compound & symmetry & system & experiment & functional & remark & result \\
\hline
alpha-AgGaO2 & R-3m & - & highest zone-centre phonon = 674 cm⁻¹ (3-layer polytype, powder, Raman) & DFT-PBEsol & without LO-TO splitting & highest Γ-point phonon frequency 653 1/cm \\
potassium lutetium sulfide & R-3m, no. 166 & - & volume = 24.61 Å³/atom (301 K, diffraction) & PET-OMAD-S (machine-learned potential) & - & V/N 24.1 Å3/atom \\
Cd₃Pb & Pm-3m, no. 221 & - & - & DFT (LDA) & doubtful: it includes the strain energy of another functional's geometry & mixing enthalpy (reference states: Pb and Cd, both in space group Fm-3m) 50.10 meV atom⁻¹ \\
InN₂Sc & R-3m, no. 166 & - & - & DFT-PBE & - & electron band mass 0.71 m0 \\
MgPSn & P4/nmm, no. 129 & - & - & DFT-r2SCAN & - & electronic DOS in a window of about ±0.2 eV centered on the Fermi energy 0.161 states/eV per atom \\
fcc iridium & Fm-3m, no. 225 & 2.5 GPa & Ir (cubic, Fm-3m) at ambient pressure: resistivity = 4.7 μΩ cm (273 K) & DFT-PBEsol & - & ρ(300 K) 4.2 μΩ-cm \\
Mo₃Nb & P2/m, no. 10 & - & - & DFT-PBEsol & - & density 10.01 g/cm³; avg. NN distance rNN 2.728 angstrom; unit-cell parameter a 2.739 angstrom; unit-cell parameter b 4.471 angstrom; unit-cell parameter c 5.239 angstrom; conventional unit cell angle β 100.0 deg \\
Ti & P6/mmm & -0.5% biaxial strain in the (0001) plane & - & GFN1-xTB (tight binding) & without LO-TO splitting & highest Γ-point phonon frequency 288 1/cm \\
cubic Laves phase lanthanum dialuminide & - & - & - & DFT-r2SCAN & - & ρ(300 K) 51.1 μΩ-cm \\
C₂PtRb₂ & P-3m1, no. 164 & - & - & PET-OMat-S (machine-learned potential) & - & lattice thermal conductivity at 300 K, averaged over x, y and z 5.567 W m-1 K-1; lattice thermal conductivity perpendicular to the c axis at 300 K 1.214 W m-1 K-1; lattice thermal conductivity in the c direction at 300 K 14.27 W m-1 K-1; direction-averaged lattice contribution to the thermal conductivity at 300 K with every element isotopically pure 5.617 W m-1 K-1 \\
beryllium tungstate & F-43m, no. 216 & - & - & SCAN & - & calculated band gap 5.13 eV \\
Pt₃Y & Pm-3m, no. 221 & same cell size and shape as ScPt₃ & - & DFT-r2SCAN & - & electronic DOS in a window of about ±0.2 eV centered on the Fermi energy 0.573 states/eV per atom; Fermi velocity averaged over the Fermi surface 4.701 10⁵ m/s; orientationally averaged unscreened plasma frequency 5.396 eV; (ρλ)_avg over directions 9.949 10⁻¹⁶ Ω m² \\
B2 nickel monoaluminide & - & - & - & revPBE+SOC & - & electronic DOS in a window of about ±0.2 eV centered on the Fermi energy 0.419 states/eV per atom; Fermi velocity averaged over the Fermi surface 6.938 10⁵ m/s \\
InOF & R-3m & - & - & DFT-PBEsol & - & lowest optical phonon frequency at Γ (imaginary shown as negative) 111.8 1/cm \\
wurtzite zinc sulphide & - & (0001)-plane biaxial strain: +3%, cell clamped out of plane & - & DFT-PBEsol & - & avg. NN distance rNN 2.354 angstrom; shortest center-to-vertex distance in the S coordination polyhedron 2.354 angstrom; largest S–ligand distance in the first coordination shell 2.370 angstrom \\
orthorhombic molybdenum monoboride & - & - & - & DFT-PBE & - & electronic DOS in a window of about ±0.2 eV centered on the Fermi energy 0.446 states/eV per atom; Fermi velocity averaged over the Fermi surface 5.778 10⁵ m/s \\